Computed values

compound	space group	functional	result	measured
tetragonal lanthanum palladium germanide (LaPdGe)	I4_1md	r²SCAN	magnetic moment per atom 0.0 μB/atom	-
orthorhombic sodium calcium tantalum sulfide (NaCaTaS4)	Pnma	r2SCAN+rVV10 with independent particles and HSE06's gap, where absorption reaches 1 per μm	photon energy at α = 1 × 10⁴ cm⁻¹ 3.51 eV	-
rhombohedral cesium tin fluoride	R3m	LDA	mean atomic volume 20 Å³ per atom	CsSnF3 (P21/c): volume 22.72 Å³/atom (296 K, diffraction)
trigonal tungsten rhenium nitride (WRe4N)	P3m1	PBEsol	ρph(300 K) along the most conductive axis 23.40 micro-ohm cm; maximum-to-minimum directional resistivity ratio 4.64; ρ(300 K) for 8 nm × 8 nm wire 31.1 micro-ohm cm	-
tetragonal lithium lanthanum fluoride (LiLaF4)	I4_1/a	r²SCAN	magnetic moment per atom 0.0 μB/atom	-
WOSBr6	P1	r2SCAN+rVV10	magnetic moment per atom 0.0 μB/atom	-
triclinic mercury(I) monofluorophosphate	P1	vdW-DF3-opt2	mass density 6.60 g cm⁻³	-
cubic lithium barium fluoride	Pm-3m	a symmetry test for piezoelectricity	max. harvester FoM e31,f²/ε 0.0 GPa; hydrostatic piezoelectric charge coefficient 0.0 pC/N; maximum shear-mode piezoelectric charge coefficient 0.0 pC/N; largest squared coupling factor of the thickness-shear mode 0.0 %	-